Computed values

Crystal	Symmetry	Case	Method	Remark	Highest-frequency Γ mode without LO–TO splitting [cm-1]	experimental value
tetragonal KCs4CuO2Se	P4/mmm	-	MACE-MPA-0 (machine-learned potential)	without LO-TO splitting	609	-
L12 Mn3Ge	Pm-3m	+1% biaxial strain in the (001) plane	r2SCAN meta-GGA	without LO-TO splitting	264	-
trigonal In6N3PAs2	P31m	-	r2SCAN meta-GGA	without LO-TO splitting	498	-
tetragonal lead metatantalate	P4/mmm	+2.25% uniaxial strain along [001], other dimensions held	DFT (PBEsol)	without LO-TO splitting	808	-
orthorhombic Ag4Hg	Immm	-	r2SCAN meta-GGA	without LO-TO splitting	144	-
V2O5	P-1	-2% uniaxial strain along [100]	rVV10	without LO-TO splitting	963	unstrained V2O5 (Pmmn): highest zone-centre phonon 992 cm⁻¹ (Raman spectroscopy)
rhombohedral AlRhF6	R-3	-1.5% uniaxial strain along [1-100]	r2SCAN meta-GGA	without LO-TO splitting	658	-
1T-zirconium(IV) telluride	P-3m1	+3% uniaxial strain along [11-20]	DFT-LDA	without LO-TO splitting	218	-